Simulation summary

compound  symmetry  system  theory  remark  result  experiment
BeDyFe12  Fm-3c  -  PBE  -  volume per atom 12.9 Å^3/atom  -
La$_2$PtGeO$_6$  R$\bar{3}$  -  r²SCAN+rVV10  -  electronic density of states near the Fermi level (within about 0.2 eV) 0.441 states/eV per atom  -
NaAuO  Cmme  -  PBEsol  -  volume per atom 18.5 Å^3/atom  -
K3Sb  P63/mmc  +2% biaxial strain in the (0001) plane  LDA  -  lowest zone-centre optic mode frequency (negative when imaginary) 36.32 cm⁻¹  -
Fe$_3$CoPtNi  P3m1  -0.75% biaxial strain in the (0001) plane  EAM (force field)  -  volume per atom 11.4 Å^3/atom  -
trigonal tellurium  P3$_1$21  -2.25% uniaxial strain along [11-20], other dimensions held  PBEsol  without LO-TO splitting  highest Γ-point phonon frequency 127 cm⁻¹  unstrained Te (P3221): highest zone-centre phonon 141 cm⁻¹ (Raman at room temperature)
SnMoSe4  P3m1  -  rev-vdW-DF2  -  a 3.628 angstrom; c 12.32 angstrom; crystallographic density D$_x$ 6.274 g cm⁻³; average nearest-neighbor distance 2.642 angstrom  -
GeSi3  Imm2  +1.5% biaxial strain in the (010) plane, other dimensions held  SevenNet-0 (machine-learned potential)  -  lowest zone-centre optic mode frequency (negative when imaginary) 94.21 cm⁻¹  -
MnHgS$_2$  P$\bar{4}$m2  -  PET-OMat-S (machine-learned potential)  not the ground state; without LO-TO splitting  highest Γ-point phonon frequency 269 cm⁻¹  -
AlNbAs2Cl2  -  sheet  PBEsol  -  average nearest-neighbor distance 2.418 angstrom; out-of-plane distance between the outermost atoms 3.427 angstrom; a 3.164 angstrom; lattice parameter b 7.151 angstrom; average Cl-site bond length (first coordination sphere) 2.549 angstrom  -
δ′-niobium mononitride  P6$_3$/mmc  -  PBE  -  stiffness matrix element C13 162.9 GPa; stiffness matrix element C33 619.3 GPa; stiffness matrix element C44 192.8 GPa; ν (Hill average) 0.244; polycrystalline longitudinal sound velocity 8.347 km/s; polycrystalline transverse sound velocity 4.857 km/s  NbN (hexagonal epsilon-NbN, P63/mmc): Poisson's ratio 0.272 (ceramic, 300 K, ultrasonic interferometry), longitudinal speed of sound 8.77 km/s (ceramic, 300 K, ultrasonic interferometry), transverse speed of sound 4.91 km/s (ceramic, 300 K, ultrasonic interferometry)
AgCu$_2$Al$_3$  P4/mmm  -  PBEsol  -  volume per atom 14.1 Å^3/atom  -